Computed values

formula, space group, measured, functional, remark, result
cubic BaPbO3, Pm-3m, BaPbO3 (C2/m): volume = 15.47 Å³/atom (diffraction), HISS, -, volume 15.2 Å³ per atom
Ni5AlSe2, I4/mmm, -, rev-vdW-DF2, without LO-TO splitting, top optical phonon 329 cm⁻¹